First-principles data

WVC2 (No. 25) by r2SCAN => mean atomic volume 9.9 Å^3/atom
TlMn2AgO4 (No. 194) by PBE+U => E_f -1.42 eV atom⁻¹
Fe3Co (Pm-3m) by AM05 => net magnetization 2.35 μ_B/atom [lab value: Fe0.75Co0.25 (alloy, Im-3m): saturation moment per atom 2.45 μB (magnetization)]
MnPb4S2Te3 (No. 12), +3% biaxial strain in (001), no Poisson relaxation by PBEsol => calculated band gap Eg 0.27 eV